trigonal BaHg2Tl6 (space group P-31m) / r²SCAN / formation energy from the elements: -0.17 eV atom⁻¹
orthorhombic CsSnI2Cl (space group Pnma) / r2SCAN+rVV10 / m_h* along the heaviest direction: 9.72 m₀ / energy separation between the highest and second-highest valence bands at the VBM k-point: 0.04 eV / minimum energy separation to the next conduction band for states near the CBM: 0.00 eV / smallest energy separation to the next band among states near the valence band maximum: 0.00 eV / energy of the lowest opposite-spin conduction state above the conduction band minimum: 0.00 eV / splitting between the spin-up and spin-down valence band maxima: 0.00 eV
monoclinic CsSb2ClF6 (space group Cm) / r2SCAN+rVV10 / mean atomic volume: 19.4 Å^3/atom
trigonal KPdIO6 (space group P312) / G0W0 with spin-orbit coupling / calculated energy band gap: 3.62 eV
Ba2NF (space group I41/amd) / r²SCAN / mean atomic volume: 23.2 Å^3/atom
rhombohedral PbGeTe2 (space group R-3m), temperature: 300 / PET-OMAD, anharmonic (SCPH), static frequency at 300 K (on a structure that the potential relaxed and DFT didn't) / static frequency of the lowest-lying zone-centre optic mode at 300 K by SCPH with a machine-learning interatomic potential: 41 cm^-1
rhombohedral ThZrN2 (space group R-3m) / r2SCAN+rVV10, from the optical spectrum / Drude plasma frequency: 5.41 eV
monoclinic ordered PbBr0.5Cl1.5 (space group P2_1/m) / r2SCAN+rVV10 (remark: without LO-TO splitting) / top zone-centre optical mode: 215 cm^-1
rhombohedral ordered Cs1.5Li1.5Sb (space group R-3m), temperature: 300 / Boltzmann equation in PET-OMAD, on a structure that the potential relaxed and DFT didn't / fractional contribution of the wave-like channel to κ_ph at T = 300 K from the BTE using a machine-learning potential (MLP): 21 % / 4-phonon scattering normalised by total scattering for heat-transporting modes at 300 K (phonon Boltzmann equation, MLFF): 20 % / phonon MFP at 50% of cumulative κ_L at 300 K from the Boltzmann transport equation with an MLIP: 2.5 nm
tetragonal ZrCr2H4 (space group I4_1/a) / r²SCAN / highest zone-centre vibrational wavenumber excluding the longitudinal-optical (LO) shift: 1386 cm^-1 / wavenumber of the softest optical phonon: 125 cm^-1 / H vibrational wavenumber (in phase with its own images): 1098 cm^-1
tetragonal Ta4ReP5 (space group I4/m) / r²SCAN / magnetic moment per atom: 0.00 μB per atom
monoclinic Li3Pt3H4 (space group P2/m) / r²SCAN / formation energy from the elements: -0.47 eV atom⁻¹
monoclinic NaH2Se(SeH) (space group P2_1) / rev-vdW-DF2 / density ρ: 2.69 g cm⁻³ / E_hull (compound itself excluded from the hull): 61 meV atom⁻¹
triclinic Zn2P2Se6 (space group P-1) / HSE06 / calculated energy band gap: 2.40 eV
YRhH3 (space group Cmcm) / r²SCAN / magnetic moment per atom: 0.00 μB per atom
NaTl2F3 (space group I4/mmm) / the Bethe-Salpeter equation (on r2SCAN's bands) / Bethe-Salpeter binding energy E_b of the first singlet exciton: 0.580 eV / first bright exciton energy above S_1: 0.000 meV / total oscillator strength of the lowest bright exciton: 7.47 per nm³ / oscillator strength f of the lowest-energy bright exciton, maximized over light polarization: 11.2 per nm³
LiBa2Fe2N3 (space group C2/c) / r²SCAN / electron effective mass: 2.40 m₀
tetragonal Cs2TeO4 (space group P4_122) / DD-r2SCANH with spin-orbit coupling / calculated energy band gap: 5.75 eV
Zn(OH)I (space group Cc) / r2SCAN+rVV10 / calculated E_g^dir: 3.48 eV
tetragonal LaZnSb2 (space group P4/nmm) / r2SCAN+rVV10 / density ρ: 7.11 g cm⁻³ / E_hull (compound itself excluded from the hull): 66 meV atom⁻¹ / crystal binding energy relative to isolated atoms: 3.64 eV atom⁻¹ / density of states at the Fermi energy: 0.36 per eV per atom
tetragonal SrCa3Br4F4 (space group P4mm) / r2SCAN+rVV10 / pressure coefficient of the mean refractive index: 26.43 10⁻³ per GPa / largest stress-optical coefficient: 14.1 per TPa / maximum M_2 (longitudinal acoustic mode): 33.96 10⁻¹⁵ s³/kg / max. Brillouin FOM (n⁷p²/ρv): 215.6 10⁻⁹ m² s/kg
LiCrF4 (space group Cmmm) / r²SCAN / mean atomic volume: 10.6 Å^3/atom
orthorhombic ThGaBi (space group Cmcm) / r2SCAN+rVV10 / mean atomic volume: 27.3 Å^3/atom
orthorhombic W2NiB2 (space group Immm) / r²SCAN / flat-surface solar absorptance: 43 % / negative of the ratio of the real to the imaginary part of the permittivity at 633 nm: 0.00 / reflectance at 633 nm: 52 % / ΔR between polarizations at 633 nm: 3 points / ratio of the second-largest to the largest principal plasma energy: 0.96
ThTaN3 (space group Pnma) / r2SCAN+rVV10 / formation energy from the elements: -1.78 eV atom⁻¹
orthorhombic Ba2(NO2)(OH)3 (space group Amm2) / HSE06+D3 / magnetic moment per atom: 0.00 μB per atom
tetragonal LiPd5Se (space group P4/mmm) / r²SCAN / density ρ: 9.42 g cm⁻³ / E_hull (compound itself excluded from the hull): 91 meV atom⁻¹ / crystal binding energy relative to isolated atoms: 3.79 eV atom⁻¹ / density of states at the Fermi energy: 0.37 per eV per atom
monoclinic KTlO (space group C2/m) / r2SCAN+rVV10 / pressure coefficient of the mean refractive index: 20.95 10⁻³ per GPa / largest stress-optical coefficient: 31.1 per TPa / maximum M_2 (longitudinal acoustic mode): 42.05 10⁻¹⁵ s³/kg / max. Brillouin FOM (n⁷p²/ρv): 551.4 10⁻⁹ m² s/kg
PbSbO2I (space group I4mm) / optB86b-vdW / magnetic moment per atom: 0.00 μB per atom
orthorhombic Ti2Be2Al (space group Fdd2) / r²SCAN / formation energy from the elements: -0.21 eV atom⁻¹
orthorhombic CdSiP2 (space group Pna2_1), start: r²SCAN / GW (G₀W₀@r2SCAN) / calculated energy band gap: 2.47 eV [measured: CdSiP2 (chalcopyrite, I-42d): band gap = 2.2 eV (298 K)]
tetragonal RbAgO (space group I4/mmm) / r2SCAN+rVV10 / mean atomic volume: 23.7 Å^3/atom [measured: volume = 23.74 Å³/atom (diffraction)]